1. ordered Sc2S1.5Se1.5, 2D form: r2SCAN meta-GGA ionization energy 6.89 eV
2. gallium phosphide, slab model of the (110) surface, around 10 Å in thickness: HSE06@PBE ionization energy 5.75 eV
3. α-germanium selenide (Pnma, No. 62), 2D form, 3L: optB88-vdW ionization energy 4.75 eV; vs experiment: GeSe (orthorhombic layered, Pnma): ionisation energy = 5.48 eV (XPS)
4. zinc-blende tin carbide, (110) slab, slab thickness 5.3 Å, H-passivated: DFT (PBE) ionization energy 4.62 eV
5. Al3N2P (Imm2, No. 44), (100) slab, d_slab = 8.4 Å: DFT (PBE) ionization energy 5.38 eV
6. B3 aluminum phosphide, (110) slab, d_slab = 13.6 Å: PBE0@PBE ionization energy 6.55 eV
7. ZnO (F-43m), (110) surface, 4.9 Å film: DFT (PBE) ionization energy 5.89 eV; vs experiment: ZnO (P63mc): ionisation energy = 7.47 eV (valence band maximum relative to vacuum)
8. cassiterite (tin dioxide), (110) slab, d_slab = 10.2 Å: revPBE+D3(BJ) ionization energy 7.11 eV; vs experiment: SnO2 (P42/mnm): ionisation energy = 8.6 eV